Q: What does LDA give for hexagonal PtS$_{2}$ [P6$_{3}$mc, no. 186]?
A: The volume is 18.0 A^3/atom.
In experiments on PtS2 (P-3m1), the volume is 18.26 Å³/atom (diffraction).